Simulation summary

formula & symmetry & case & functional & remark & volume [Å³/atom] & experiment \\
\hline
gupeiite (triiron silicide) & - & under 20 GPa pressure & DFT (PBEsol) & - & 10 & Fe3Si (Fm-3m) at ambient pressure: volume 11.24 Å³/atom (diffraction) \\
hexagonal ordered W$_{0.4}$Mo$_{0.6}$N & P$\bar{6}$m2, no. 187 & [0001] axis strained uniaxially by +0.8% & DFT (PBE) & - & 10 & - \\
tetragonal zirconium disilicide & I4/mmm, no. 139 & - & PET-OMat-S (machine-learned potential) & - & 17 & ZrSi2 (Cmcm): volume 16.79 Å³/atom (diffraction) \\
trigonal NbCrCN & P3m1, no. 156 & - & MACE-MPA-0 (machine-learned potential) & - & 10 & - \\
tetragonal Sr$_2$HfSnO$_6$ & I4/m, no. 87 & - & r2SCAN meta-GGA & - & 13 & - \\
rhombohedral Si$_2$O$_3$H$_2$ & R$\bar{3}$, no. 148 & [0001] axis strained uniaxially by +2.4% & PET-OMAD-S+D3(BJ) (machine-learned potential) & - & 12 & unstrained Si2O3H2 (R-3): volume 13.20 Å³/atom (diffraction) \\
orthorhombic ordered In$_{0.75}$Al$_{0.25}$As & Pmmm, no. 47 & - & DFT-LDA & - & 22 & - \\
Cd5ZnS3Se3 & P3m1 & - & PET-OMat-S (machine-learned potential) & - & 27 & - \\
hexagonal Ru$_3$Pt & P$\bar{6}$m2, no. 187 & - & PET-MAD-S 1.6 (machine-learned potential) & - & 14 & - \\
tetragonal Sc$_2$In$_2$AlN$_5$ & I4mm, no. 107 & - & PET-OMat-S (machine-learned potential) & - & 12 & - \\
zinc-blende Si$_{0.5}$Sn$_{0.5}$ & - & - & PET-MAD-S 1.6 (machine-learned potential) & - & 27 & - \\
hexagonal BiTaC$_2$ & P6$_3$mc, no. 186 & - & r²SCAN+D3(BJ) & - & 19 & - \\
trigonal Ta$_2$WVP$_4$ & P3m1, no. 156 & - & SevenNet-l3i5 (machine-learned potential) & - & 15 & - \\
trigonal Zr$_{10}$Ge$_7$ & P$\bar{3}$1m, no. 162 & - & PET-OMat-S (machine-learned potential) & - & 20 & - \\
C14 Laves phase TiFe2 & P63/mmc & - & PET-OMat-S (machine-learned potential) & - & 13 & volume 12.89 Å³/atom (diffraction) \\
cubic LiCdPdSn & F$\bar{4}$3m, no. 216 & - & PET-MAD-S 1.6 (machine-learned potential) & - & 17 & - \\
Ba4Zr3SnO12 & P4/mmm & +2% biaxial strain in the (001) plane & r2SCAN meta-GGA & - & 15 & - \\
2H-silver gallium oxide & - & - & PET-OMat-S (machine-learned potential) & - & 13 & AgGaO2 (Pna21): volume 13.59 Å³/atom (293 K, diffraction) \\
tetragonal Pb$_2$HfZrO$_6$ & P4/mmm, no. 123 & - & DFT-LDA & - & 14 & - \\
monoclinic CoPtNi$_2$Si$_4$ & Pm, no. 6 & - & MACE-MPA-0 (machine-learned potential) & - & 13 & - \\
hexagonal Fe$_2$PBi & P$\bar{6}$m2, no. 187 & - & DFT (PBE) & doubtful & 16 & - \\
monoclinic ScAl$_2$N$_3$ & Cm, no. 8 & - & DFT (PBE) & - & 12 & - \\
monoclinic ordered W$_{0.25}$Mo$_{0.75}$O$_3$ & Pm, no. 6 & - & rVV10 & - & 13 & - \\
alpha-tantalum hemicarbide & P$\bar{3}$m1, no. 164 & - & DFT (PBEsol) & - & 14 & volume 13.77 Å³/atom (293 K, diffraction) \\
rhombohedral AgBiSe2 & R-3m & - & DFT-LDA & - & 23 & volume 24.77 Å³/atom (diffraction) \\
orthorhombic TaWCN & Pmm2, no. 25 & [001] axis strained uniaxially by -1.5% & rev-vdW-DF2 & - & 11 & - \\
monoclinic LiAgP$_2$S$_6$ & C2, no. 5 & -1% isotropic strain within the (010) plane & DFT (PBEsol) & - & 20 & - \\
orthorhombic Mg$_3$Ti$_2$O$_7$ & Cmc2$_1$, no. 36 & - & DFT (PBEsol) & - & 10 & - \\
cubic YAu$_2$Tl & Fm$\bar{3}$m, no. 225 & - & DFT (PBEsol) & - & 21 & - \\
ZrTi3O8 & Cm & -3% biaxial strain in the (100) plane & GFN1-xTB (tight binding) & - & 11 & - \\
monoclinic Ta$_2$W$_2$Mo$_3$ & C2/m, no. 12 & -0.8% isotropic strain within the (001) plane & r2SCAN meta-GGA & - & 16 & - \\
monoclinic CuGaW$_2$O$_8$ & P2, no. 3 & [100] axis strained uniaxially by -1% & DFT (PBE) & - & 11 & - \\